Crystal	Space group	Case	Theory	Remark	Result	experimental value
orthorhombic C2 N1 V1 W2	Amm2, #38	-	GGA-PBEsol	without LO-TO splitting	top optical phonon 693 cm-1	-
PtAg5	P-6m2	-	EAM (force field)	-	bulk modulus 122 GPa	-
rhombohedral Ag1 Au1 Cl6	R-3, #148	-	CHGNet 0.3.0 (machine-learned potential)	-	volume 24.4 Å³/atom	-
rhombohedral Sb	R-3m	+1% biaxial strain in the (11-20) plane	LDA	-	lowest optical phonon at the zone centre (negative if imaginary) 101.3 cm⁻¹	-
CsCl-type LaZn	Pm-3m	-	mBEEF	-	density of states within about 0.2 eV of the Fermi level 1.025 states/eV per atom; mean Fermi velocity 4.005 10⁵ m/s	-
rhombohedral Al2 Ga3 In3 Sb8	R3m, #160	-	HSE	-	calculated smallest direct gap 0.421 eV	-
rhombohedral Al4 As4 Cd1 S1	R3m, #160	-	HSE	-	calculated smallest direct gap 2.422 eV	-
rhombohedral Mo3 Pt1 Se8	R-3, #148	-	GGA-PBEsol	-	density of states within about 0.4 eV of the Fermi level 0.561 states/eV per atom; spin polarisation near the Fermi level -20.00 %; shear modulus (Hill average) 61.77 GPa; Young's modulus (Hill average) 159.4 GPa; elastic constant C11 201.7 GPa; elastic constant C12 86.85 GPa	-
monoclinic Al1 Be1 P3 Si1	Cc, #9	-	PET-OMat-S+D3(BJ) (machine-learned potential)	-	elastic Debye temperature 618.9 K	-
orthorhombic Pd1 V3	Cmmm, #65	-	GGA-PBEsol	-	volume 13.3 Å³/atom	Pd1 V3 (Pm-3n): volume 14.07 Å³/atom (diffraction)
tetragonal Cs3 Rb1 S2	P-4m2, #115	-	PBEsol+D3(BJ)	-	hole mass (harmonic mean over directions) 1.767 m_e	-
monoclinic Al1 Ga3 P2 Sb2	C2, #5	biaxial ε_∥ = -3%, (100) plane	GGA-PBEsol	-	energy relative to the unstrained cell 15.15 meV/atom; mean in-plane stress, positive in tension -3.492 GPa	-
tetragonal Ag1 Al1 Ga2 Gd1	I-4m2, #119	-	PET-OMat-S (machine-learned potential)	-	elastic constant C44 48.28 GPa; Poisson's ratio (Hill average) 0.261; longitudinal speed of sound in a polycrystal 4.274 km/s; transverse speed of sound in a polycrystal 2.432 km/s; elastic Debye temperature 298.2 K	-
tetragonal Cl2 Rb1	I4/mmm, #139	-	r²SCAN	-	energy of formation -1.54 eV/atom	-
orthorhombic Ba1 O4 Ra3	Cmmm, #65	-	r²SCAN	without LO-TO splitting	top optical phonon 380 cm-1	-
Sc2Hf2O7	Fd-3m	-	r2SCAN+D3(BJ)	-	lowest optical phonon at the zone centre (negative if imaginary) -128.5 cm⁻¹; mean electronic relative permittivity 4.767; long-wavelength refractive index (mean over directions) 2.183; birefringence (extraordinary less ordinary index) 0.000	-
trigonal Al5 Ga1 N4 P2	P3m1, #156	-	GGA-PBEsol	-	shear modulus (Hill average) 68.30 GPa; Young's modulus (Hill average) 175.9 GPa; elastic constant C11 230.2 GPa; elastic constant C12 84.66 GPa; elastic constant C13 89.18 GPa; elastic constant C33 255.8 GPa	-
BeCu2SnSe4	I-42m	on the lattice of BeCu2SnS4	HSE	-	calculated smallest direct gap 0.964 eV	-
orthorhombic Se1 Si2	Cmcm, #63	P = 2 GPa	rVV10	-	volume 22.3 Å³/atom	-
WGeSi	I4mm	-	HSE	-	lowest optical phonon at the zone centre (negative if imaginary) 184.6 cm⁻¹	-
ZrPdAuAl	Imm2	-	HSE03	-	calculated band gap 0.00 eV	-
wurtzite BeS	-	P = 4.5 GPa	r²SCAN	-	lattice constant a 3.387 Å; lattice constant c 5.589 Å; density 2.457 g/cm³; mean distance to the nearest neighbour 2.079 Å; shortest distance from S to its first shell of neighbours 2.079 Å; longest distance from S to its first shell of neighbours 2.088 Å	BeS (cubic, F-43m) at ambient pressure: density 2.36 g/cm³ (298 K)
RhPb2	Fm-3m	-	GGA-PBEsol	-	highest zone-centre vibration of the computed cell 138.6 cm⁻¹	-
Ca6Se4S	C2	-	HSE	-	mean distance from S to its 6 nearest neighbours 2.888 Å; mean distance from Se to its 6 nearest neighbours 2.950 Å	-